DFT results

Ba5(BO3)3F [Pnma] by GGA-PBEsol → a 7.597 angstrom, length of lattice vector b 14.698 angstrom, unit-cell parameter c 10.225 angstrom [measured: a = 7.608, b = 14.83, c = 10.287 Å (293 K, diffraction, on the paper's own axes)]